In the lab, AlN (F-43m) shows a smallest direct gap of 5.93 eV (film, spectroscopic ellipsometry). In the lab, AlN (wurtzite, P63mc) shows a band gap of 6.2 eV (298 K). When AlN in Fm-3m is calculated with hybrid DFT (HSE06), the theoretical minimum direct energy gap is 7.27 eV and the theoretical E<sub>g</sub> (with SOC) is 6.07 eV. When Sr<sub>2</sub>Pd<sub>5</sub>As<sub>2</sub> in P4/mmm is calculated with DFT (r2SCAN), the principal EFG component V<sub>zz</sub> at the As site is 11.7 ×10²¹ V/m², the quadrupole asymmetry parameter for arsenic is 0.00, the absolute value of eQV_zz/h at the arsenic nucleus is 88.0 MHz and the As NQR frequency ν<sub>NQR</sub> (highest line) is 44.0 MHz.